orthorhombic InSbSe [Pnma] / rev-vdW-DF2 / magnetic moment 0.00 μ_B/atom
orthorhombic KLaPt<sub>2</sub>O<sub>6</sub> [Pmn2<sub>1</sub>] / r2SCAN / heat of formation -1.48 eV/atom
Cs2YBiTe [Pbcm] / r2SCAN / volume 52.0 Å³ per atom
tetragonal CuMg<sub>2</sub>AlTe<sub>4</sub> [I-4], wavelength: 355, thickness: 2000, diameter: 80, bias: 5, gap: HSE06, bands: semilocal / HSE06, with r²SCAN's spin-orbit correction / calculated absorber energy bandgap (E<sub>g</sub>) in the photodiode 2.41 eV
hexagonal LaTaSi<sub>2</sub>N<sub>4</sub>S [P-6c2] / r2SCAN / heat of formation -1.39 eV/atom
tetragonal BaTiHO<sub>2</sub> [P4/mbm] / r2SCAN / heat of formation -2.46 eV/atom
tetragonal KMgP [P4/nmm] / r²SCAN+rVV10 / density 2.13 g/cm^3 / ΔE vs. competing phases -172 meV/atom / E<sub>coh</sub> 2.91 eV/atom
tetragonal LiBe<sub>2</sub>BO<sub>4</sub> [I-42m] / HSE06 / calculated direct band gap 8.71 eV
2H-AuAlO<sub>2</sub> / r²SCAN+rVV10 / B<sub>0</sub> 201 GPa
hexagonal YNiSb [P6<sub>3</sub>mc], temperature: 300 / Boltzmann equation in PET-MAD, on a structure that the potential relaxed and DFT didn't / coherence (tunnelling) conductivity normalised to total κ<sub>L</sub> at 300 K (BTE, MLIP force constants) 9.46 % / τ<sub>4ph</sub>⁻¹/τ<sub>tot</sub>⁻¹ for heat-carrying phonons at T = 300 K (machine-learned potential, Boltzmann equation) 8.0 % / mean free path above which phonons carry half of the heat at 300 K (Boltzmann transport, machine-learned potential) 14.7 nm / κ<sub>ph</sub>(300 K) along a from Boltzmann transport with a machine-learned force field 3.52 W/mK / bb component of the lattice thermal conductivity tensor at 300 K (BTE with MLIP force constants) 3.52 W/mK / lattice thermal conductivity along the c axis at 300 K (BTE, MLIP) 3.48 W/mK [experimental value: YNiSb (F-43m): thermal conductivity 2.3 W/(m K) (300 K, lattice part)]
tetragonal Sc<sub>2</sub>In<sub>8</sub>O<sub>11</sub> [I4/m] / r2SCAN / density 5.29 g/cm^3 / ΔE vs. competing phases 59 meV/atom / E<sub>coh</sub> 4.82 eV/atom
Ba3Si4C2 [Ibam] / r2SCAN / volume 26.9 Å³ per atom